First-principles data

| formula | space group | case | functional | remark | result | lab value |
|---|---|---|---|---|---|---|
| TaMo3C2N2 | P-6m2 | - | PET-OMAD-S (machine-learned potential) | - | mean atomic volume 10.2 A^3/atom | - |
| ordered Sr0.25Ca0.75Au | #123 | neutral antisite calcium on the gold sublattice, pure-element reservoirs, 32-atom supercell | PBEsol | - | formation enthalpy 1.83 eV | - |
| Na2MnSiSe4 | #81 | neutral sodium-site vacancy (site 1 of 3), cell size N_atoms = 32 | r2SCAN | - | average nearest-neighbor outward relaxation at the defect site -0.197 Å; maximum displacement of a host atom from its unrelaxed position 0.617 Å | - |
| Fe3Co2Pt7Ni2 | P4/mmm | - | MVS | - | average DOS within approximately ±0.4 eV of the Fermi level 0.853 states/eV per atom; electron spin polarization in an energy window around EF -66.36 %; max. atomic spin moment ms 3.203 μB | - |
| CaSn2 | - | (10-10) film, about 12 Å thick, with Pb for the outermost Sn | HSE06 | - | computed band gap Eg 0.00 eV | - |
| RuO2 | Pa-3 | Au substituting for Ru, 1 in 16 | PBEsol | - | energy of substitution 3.36 eV | - |
| PdPtNiTe6 | P312 | - | vdW-DF-cx | doubtful: it includes the strain energy of another functional's geometry | E_f -0.31 eV/atom | - |
| Cu2CdGeS3Se | #8 | - | PET-OMAD-S (machine-learned potential) | - | compression modulus 73 GPa | - |
| ordered In0.6Ga0.4N | #160 | sulfur-on-nitrogen substitution (site 3 of 5), S doping level: 6.67% | LDA | - | computed energy gap between occupied and unoccupied states 0.000 eV | - |
| RbInBiH | R3m | Te substituting for Bi, 1 in 8 | MACE-MPA-0 (machine-learned potential) | - | energy of substitution -0.80 eV | - |
| ilmenite-type MgGeO3 | #148 | - | HSE06 | - | a 4.936 Å; c-axis lattice parameter 13.74 Å | a = 4.937, c = 13.741 Å (298 K, X-ray powder diffraction) |
| Sb2STe2 | #10 | 2D form, 1-layer-thick film | PET-OMAD-S+D3(BJ) (machine-learned potential) | - | cleavage energy Ecl 0.71 J/m2 | - |
| Au2Ag3Zn6 | C2/m | - | PET-OMat-S (machine-learned potential) | - | mean atomic volume 17.2 A^3/atom | - |
| Mo2Ga2C | P63/mmc | - | PET-MAD-S 1.6 (machine-learned potential) | - | C44 70.56 GPa; Poisson's ratio (Hill) 0.299 | - |
| NaAuO2 | #63 | - | r2SCAN | - | computed maximum bandgap in the neighbourhood of the Fermi energy 1.482 eV; computed energy gap between occupied and unoccupied states 1.482 eV | - |
| CdHgZnS3 | P21 | (100) surface, 18.1 Å film | r2SCAN | - | ionisation energy 6.06 eV | - |